Computed values

Calculations on AgIn₂AsTe₂ (space group I-4m2) with PET-OMat-S+D3(BJ) (machine-learned potential) yield a volume of 32 Å^3/atom.
With r2SCAN+D4, we obtain for Bi₄SeTe₅ (space group P2/m) a volume of 34 Å^3/atom.
With DFT-PBEsol, we obtain for PdAuAgCu intermetallic (space group P4mm) a volume of 15 Å^3/atom.
With MACE-MPA-0 (machine-learned potential), we obtain for TaPd₂Cu intermetallic (space group P4/mmm) a volume of 15 Å^3/atom.
With r2SCAN+D3(BJ), we obtain for ScHI₂ (space group R3m) a volume of 24 Å^3/atom.
Calculations on BiSb3Se4Te2 (space group Cm) with r2SCAN+D3(BJ)-ATM yield a volume of 30 Å^3/atom.
Calculations on lead indium oxide (PbIn₂O₄) (space group Fd-3m) with MACE-MPA-0+D3(BJ) (machine-learned potential) yield a volume of 16 Å^3/atom.
Experiment gives CoGa3 (P42/mnm) a volume of 15.60 Å³/atom (diffraction). With PET-OMat-S (machine-learned potential), we obtain for CoGa₃ intermetallic (space group P4₂/mnm) a volume of 16 Å^3/atom.